Simulation summary

- Mg2PbI6 (C2/m): rVV10 minimum optical phonon frequency ω_min at the Γ point (imaginary modes negative) 26.19 cm-1
- germanium dioxide (Ima2, No. 46), +1% uniaxial strain along [100]: DFT (PBEsol) minimum optical phonon frequency ω_min at the Γ point (imaginary modes negative) 74.54 cm-1, orientationally averaged electronic relative permittivity ε_r,∞ 2.479, mean long-wavelength refractive index 1.575 [observed: unstrained GeO2 (P42/mnm): electronic permittivity 4.4 (along c); unstrained GeO2 (amorphous): refractive index 1.6 (glass)]